Computed values

- Hf2 O8 Ti1 W1 (space group #6), (001) in-plane biaxial strain of -0.8%: revPBE net moment 0.07 μB/atom
- L21 Ni2MnGe: LDA (VWN) net moment 0.96 μB/atom
- Co2 Ge4 Pd1 Ru1 (space group #6): RPBE net moment 0.13 μB/atom
- Mg1 O3 V1 (space group #63): r2SCAN meta-GGA net moment 0.20 μB/atom
- Ag1 Co3 (space group #47), at the lattice parameters of Co3Pd: DFT (PBEsol) net moment 1.23 μB/atom
- Ba1 Fe2 O6 Ti1 (space group #123), at the lattice parameters of BaFe2ZrO6: DFT (PBEsol) (remark: doubtful) net moment 0.51 μB/atom
- δ-FeSe: PW91 net moment 1.17 μB/atom
- Gd1 Ir1 Sn1 (space group #62): PBE+U net moment 2.39 μB/atom
- MnTi2P2O10 (space group Fdd2): PBE+U net moment 0.33 μB/atom
- L11 NiCu (space group R-3m), +3% uniaxial strain along [0001], other dimensions held: DFT (PBEsol) net moment 0.07 μB/atom
- Bi1 Na2 Nd1 Sb1 (space group #129): DFT (PBEsol) net moment 0.71 μB/atom
- MnNiP2S6 (space group C2), -1.2% biaxial strain in the (001) plane: rev-vdW-DF2 net moment 0.30 μB/atom
- Fe1 Ni6 Pt1 (space group #123), +1.5% strain applied along the [001] axis: DFT (PBE) net moment 0.86 μB/atom
- LaNiP (space group P63/mmc): DFT (PBE) net moment 0.00 μB/atom
- Ca2 O8 Pb1 V2 (space group #160): r2SCAN meta-GGA net moment 0.00 μB/atom
- As1 Cr1 Ni1 (space group #189), ε_biax = -3.6% in the (0001) plane, all other strains zero: LAK net moment 1.04 μB/atom; vs experiment: As1 Cr1 Ni1 (P-62m): net moment 0.37 μB/atom (at 4.2 K, from magnetisation, by an Arrott plot, on a polycrystal)
- Au1 Ir1 (space group #221): DFT-LDA net moment 0.00 μB/atom
- Ge2 O5 V2 (space group #164): r2SCAN meta-GGA net moment 0.26 μB/atom
- Ti3Co3Si2Ge (space group P-6), +1% biaxial strain in the (0001) plane: DFT (PBEsol) net moment 0.06 μB/atom
- Cu1 F1 I2 V1 (space group #12), pressure: 1.5 GPa: HSE03 net moment 0.00 μB/atom
- Al1 Co1 Ni1 (space group #107): DFT (PBEsol) net moment 0.39 μB/atom
- O4 Ru1 Ta1 (space group #14), ε = +3.6% along [001], all other strain components zero: DFT (PBEsol) net moment 0.13 μB/atom
- Eu1 Pd2 Sn2 (space group #129): WC net moment 1.38 μB/atom
- Co1 Fe2 Pt1 (space group #47), at the lattice parameters of Fe2CoCu: DFT (PBEsol) net moment 1.38 μB/atom